formula  space group  system  functional  remark  result  experimental value
PtS  P42/mmc  -2.4% biaxial strain in the (110) plane  DFT-r2SCAN  -  lowest ω_opt(Γ) (< 0 if imaginary) 108.4 1/cm  -
face-centered cubic Au  -  -  EAM (force field)  -  volume 17.0 Å3/atom  volume 16.88 Å³/atom (293 K, diffraction)
strontium silver lead sulfide (SrAg2PbS4)  I-42m, no. 121  +1.5% uniaxial strain along [100]  PET-MAD-S 1.6 (machine-learned potential)  -  volume 23.9 Å3/atom  -
trigonal Se  P3121  +1.6% biaxial strain in the (11-20) plane, other dimensions held  rev-vdW-DF2  -  E_strain 3.011 meV per atom; average in-plane stress (σ_xx + σ_yy)/2 (tensile > 0) 1.234 GPa  -
Mg3Hg2Se5  I-4m2  -  PET-MAD-S 1.6 (machine-learned potential)  -  bulk modulus B_0 47 GPa  -
Cs2CdMgI2Br4  I4/mmm, no. 139  -  DFT-PBEsol  -  ΔH_f -1.46 eV per atom  -
Li2SnGeSe3S  Cm, no. 8  -0.8% biaxial strain in the (100) plane  DFT-r2SCAN  -  E_strain 0.697 meV per atom; average in-plane stress (σ_xx + σ_yy)/2 (tensile > 0) -0.570 GPa  -
ordered Ta0.5Nb0.5Mo3  Amm2, no. 38  -  DFT-PBEsol  -  volume 15.8 Å3/atom  -
Ta2CSi  Pmc21  -  DFT-PBEsol  -  θ_D from the mean sound velocity 363.8 K  -
Ni3Ag3Sn2  P-6m2  -  r2SCAN+rVV10  -  density of states within about 0.2 eV of the Fermi energy 0.574 states/eV per atom  -
Zn2Y2Cu2As3P  Cm  -  DFT-HSE06  -  volume 19.3 Å3/atom  -
HfSSe  P3m1, no. 156  -  r2SCANh  -  computed direct band gap 1.930 eV  -
Sc3In3AlGaN8  P2/m, no. 10  -  DFT-HSE06  doubtful: it includes the strain energy of another functional's geometry  E_mix (ref. Sc3In3Ga2N8 and Sc3In3Al2N8, both P2/m) 0.135 meV per atom  -
Ca-Cu-In compound CaCu4In  F-43m, no. 216  -0.75% uniaxial strain along [001]  DFT-PBEsol  -  volume 15.1 Å3/atom  -
Sn2GePb5  Pm, no. 6  +4.5% biaxial strain in the (001) plane  DFT-PBEsol  -  volume 39.2 Å3/atom  -
Al4P3As  P-4m2  +0.8% uniaxial strain along [100]  DFT-PBEsol  -  volume 21.2 Å3/atom  -